Simulation summary

triclinic zinc molybdenum oxide
functional: a fit to the RPA's screening (on r2SCAN's bands)
inverse range of the screening: 1.32 Å⁻¹

Zr8Hf8CN15 (space group R3m, No. 160), ISPIN = 1
functional: r²SCAN
calculated band gap: 0.00 eV

Ga4AuCu3Te8 (space group P1, No. 1)
functional: r2SCAN+rVV10
magnetic moment: 0.00 μB per atom

YPbO (space group P4/nmm, No. 129)
functional: r²SCAN
density: 8.22 g/cm³
energy above competing phases: 6 meV/atom
cohesive energy: 5.59 eV/atom
states at Fermi level: 0.18 per eV per atom

Ta2ZrB6 (space group P6/mmm, No. 191)
functional: r²SCAN
bulk modulus: 291 GPa

CuAlTe2 (space group I-42d), (100) surface, slab: large
functional: the study of adsorption in HSE06+D4 (starting from r2SCAN's structures)
adsorption energy of CO by HSE06+D4: -0.64 eV

W7Nb(113) (space group P4/mmm, No. 123)
functional: r²SCAN
surface energy: 3.73 J/m²

half-Heusler ZrIrAs (space group F-43m)
functional: DD-r2SCANH with spin-orbit coupling
calculated band gap: 0.75 eV

PbCdTe2 (space group R-3m)
functional: r2SCAN+rVV10
bulk modulus: 51 GPa

CsI5(021) (space group Cmcm, No. 63)
functional: r2SCAN+rVV10
surface energy: 0.17 J/m²

ordered Ge0.125Si0.875 (space group P-43m, No. 215)
functional: an optimally tuned hybrid (PBE-based)
tuned share of exact exchange at short range: 20.7 %
spread of the Wannier function that it's tuned on: 2.13 Å²

GaBF4(001) (space group I-42m, No. 121)
functional: r²SCAN
surface energy: 0.08 J/m²

rock salt indium monoarsenide(110) (space group Fm-3m, No. 225)
functional: r2SCAN+rVV10
surface energy: 0.72 J/m²
lab value: InAs (F-43m): surface energy = 0.43 J/m² (single crystal, (110) face, indentation)

PdZr2(100) (space group I4/mcm, No. 140)
functional: r2SCAN+rVV10
work function: 3.37 eV

CaNb8O14 (space group Pbam)
functional: r²SCAN
magnetic moment: 0.00 μB per atom

perovskite BaZrS3 (space group Pnma)
functional: r²SCAN
magnetic moment: 0.00 μB per atom

caesium hexafluorobismuthate (CsBiF6) (space group Fm-3m, No. 225)
functional: r2SCAN+rVV10
formation energy: -2.38 eV per atom

Ag2GeS3 (space group Cc)
functional: the study of doping limits (r2SCAN+rVV10, against HSE06's band edges)
n-type doping limit below the conduction-band bottom: 0.49 eV

ordered CdSe0.8S0.2 (space group P3m1, No. 156)
functional: r²SCAN
electronic permittivity by r2SCAN: 6.19

Pb4TiO6 (space group Cc), K on Pb's site
functional: the study of a defect (r2SCAN, against HSE06's band edges, with one trapped carrier's self-interaction removed)
defect's formation energy in mid-gap, under the growth that favours it: -0.30 eV

eta-Zn2Mg (space group P63/mmc, No. 194)
functional: r²SCAN
bulk modulus: 75 GPa
lab value: bulk modulus = 60.2 GPa (single crystal, Hill average of measured single-crystal elastic constants)

Ba3PdZn2 (space group C2/m), (40-1) surface
functional: r²SCAN
work function: 2.22 eV

Sn4Ti7 (space group C2/m, No. 12)
functional: r2SCAN+rVV10
formation energy: -0.40 eV per atom

Bi3AsTe3 (space group P21/m, No. 11), Cl(Te) center
functional: a hydrogen-like model (on r2SCAN+rVV10's band mass)
remark: a hydrogen-like estimate
defect's deepest level by HSE06, from the nearer band edge: 0.00 eV
Cl's donor level below the conduction-band bottom, by HSE06: 0.00 eV

Mn3Pt7 (space group C2/m)
functional: r²SCAN
largest atomic moment: 4.11 μB
magnetisation: 0.00 T
size of the spin polarisation at Fermi level: 0.00 %
lead of parallel spins over the best other order: -67 meV per magnetic atom

Cu2GdLiSb2 (space group P-3m1, No. 164)
functional: r²SCAN
shear modulus: 38 GPa
Young's modulus: 98 GPa

Ti2CaBaO6 (space group Amm2, No. 38)
functional: G0W0@r2SCAN
calculated band gap by G0W0: 4.08 eV

HfZr7Mo4O48P8 (space group P1, No. 1)
functional: HSE06
magnetic moment: 0.00 μB per atom

sodium chromate(VI) (Na2CrO4) (space group Cmcm, No. 63)
functional: r2SCAN+U
calculated least direct gap: 3.12 eV

Ag6Pd(10-17) (space group R-3m, No. 166)
functional: r²SCAN
surface energy: 1.00 J/m²

Al3CoLu2 (space group P63/mmc, No. 194)
functional: r²SCAN
magnetic moment: 0.00 μB per atom

Ta2VC2 (space group R-3m)
functional: r²SCAN
volume: 11.9 Å³ per atom